Q: What does DFT (PBEsol) give for SrGaSiH (space group P3m1) ((10-10) plane strained biaxially by -2.4%)?
A: The wavenumber of the lowest-lying optical phonon at the Brillouin zone centre (negative if imaginary) is 137.6 1/cm.

Q: What does DFT (PBEsol) give for Sc$_{2}$FeIr (space group P4/mmm)?
A: The wavenumber of the lowest-lying optical phonon at the Brillouin zone centre (negative if imaginary) is 131.4 1/cm.

Task: estimate the PET-OMat-S (machine-learned potential) result for CaLaCo$_{2}$Si$_{4}$ (space group Amm2).
Answer: wavenumber of the lowest-lying optical phonon at the Brillouin zone centre (negative if imaginary) -30.52 1/cm

Task: estimate the DFT (PBEsol) result for AuCd2InS4 (space group I-42m).
Answer: wavenumber of the lowest-lying optical phonon at the Brillouin zone centre (negative if imaginary) 13.97 1/cm

Q: What does AM05 give for AgCs2CuTe2 (space group P-6m2)?
A: The wavenumber of the lowest-lying optical phonon at the Brillouin zone centre (negative if imaginary) is 36.92 1/cm.

Task: estimate the DFT (PBEsol) result for Zr$_{6}$CO$_{2}$ (space group P-31m).
Answer: wavenumber of the lowest-lying optical phonon at the Brillouin zone centre (negative if imaginary) 108.7 1/cm

Q: What does r2SCAN meta-GGA give for a 2D sheet of ZrSiTe (uniaxial ε = +2% along the shortest lattice translation)?
A: The wavenumber of the lowest-lying optical phonon at the Brillouin zone centre (negative if imaginary) is 63.79 1/cm.

Task: estimate the PET-OMat-S (machine-learned potential) result for NbRuFeIn (space group F-43m).
Answer: wavenumber of the lowest-lying optical phonon at the Brillouin zone centre (negative if imaginary) 162.4 1/cm

Q: What does PET-OMat-S+D3(BJ) (machine-learned potential) give for COTe (space group R3m) (uniaxial strain ∥ [11-20]: +2%)?
A: The wavenumber of the lowest-lying optical phonon at the Brillouin zone centre (negative if imaginary) is 86.34 1/cm.

Task: estimate the GAM result for Co2NiSn (space group P4/mmm) (on the lattice of Pd2NiSn) (remark: doubtful).
Answer: wavenumber of the lowest-lying optical phonon at the Brillouin zone centre (negative if imaginary) 89.60 1/cm

Task: estimate the MACE-MPA-0 (machine-learned potential) result for OsNiF6 (space group R-3).
Answer: wavenumber of the lowest-lying optical phonon at the Brillouin zone centre (negative if imaginary) 134.2 1/cm

Q: What does DFT (PBEsol) give for CdSiH6 (space group R-3)?
A: The wavenumber of the lowest-lying optical phonon at the Brillouin zone centre (negative if imaginary) is 153.1 1/cm.

Q: What does PET-OMat-S (machine-learned potential) give for LiBa$_{2}$CuP$_{2}$ (space group P-6m2)?
A: The wavenumber of the lowest-lying optical phonon at the Brillouin zone centre (negative if imaginary) is 64.98 1/cm.

Task: estimate the DFT (PBEsol) result for NbPd (space group P2/m).
Answer: wavenumber of the lowest-lying optical phonon at the Brillouin zone centre (negative if imaginary) 78.07 1/cm, reflectance (589 nm) 63.04 %, real part of the complex refractive index at 589 nm 2.853, imaginary part of the refractive index at 589 nm 4.004, real part of the complex refractive index at 193 nm 1.259 and imaginary part of the refractive index at 193 nm 2.558

Task: estimate the r2SCAN meta-GGA result for LuNiGa5 (space group P4/mmm).
Answer: wavenumber of the lowest-lying optical phonon at the Brillouin zone centre (negative if imaginary) 89.39 1/cm

Q: What does HSE06 hybrid DFT give for Pd$_{2}$CuSn (space group P4/mmm) (under 4 GPa)?
A: The wavenumber of the lowest-lying optical phonon at the Brillouin zone centre (negative if imaginary) is 109.7 1/cm.

Q: What does r2SCAN+rVV10 give for RbPb$_{2}$F$_{5}$ (space group I4/mmm)?
A: The wavenumber of the lowest-lying optical phonon at the Brillouin zone centre (negative if imaginary) is 60.02 1/cm.

Task: estimate the DFT (PBEsol) result for ZnMgSe$_{2}$ (space group Pmc2$_{1}$).
Answer: wavenumber of the lowest-lying optical phonon at the Brillouin zone centre (negative if imaginary) 48.65 1/cm, mean electronic dielectric constant ε$_{∞}$ 5.859 and zero-frequency electronic refractive index (directional average) 2.421

Task: estimate the SevenNet-l3i5+D3(BJ) (machine-learned potential) result for NaScTi$_{2}$O$_{6}$ (space group R3).
Answer: wavenumber of the lowest-lying optical phonon at the Brillouin zone centre (negative if imaginary) 174.7 1/cm

Q: What does DFT (PBEsol) give for IrCo5Al6 (space group Cmmm)?
A: The wavenumber of the lowest-lying optical phonon at the Brillouin zone centre (negative if imaginary) is 135.0 1/cm.

Q: What does SevenNet-l3i5 (machine-learned potential) give for LiMn$_{3}$C (space group Pm-3m)?
A: The wavenumber of the lowest-lying optical phonon at the Brillouin zone centre (negative if imaginary) is 173.3 1/cm.

Q: What does DFT (PBEsol) give for NaLiNb$_{2}$S$_{4}$ (space group P-3m1)?
A: The wavenumber of the lowest-lying optical phonon at the Brillouin zone centre (negative if imaginary) is 57.42 1/cm, the mean electronic dielectric constant ε$_{∞}$ is 11.47 and the zero-frequency electronic refractive index (directional average) is 3.388.

Task: estimate the DFT-LDA result for Ba$_{2}$SrScTi$_{2}$O$_{9}$ (space group P-3m1).
Answer: wavenumber of the lowest-lying optical phonon at the Brillouin zone centre (negative if imaginary) 94.56 1/cm

In the lab, CaNb2O6 (Pbcn) shows a refractive index of 2.07 (along a, alpha index).
Q: What does DFT (PBEsol) give for CaNb2O6 (space group C2/m)?
A: The wavenumber of the lowest-lying optical phonon at the Brillouin zone centre (negative if imaginary) is 140.5 1/cm, the mean electronic dielectric constant ε$_{∞}$ is 4.292 and the zero-frequency electronic refractive index (directional average) is 2.072.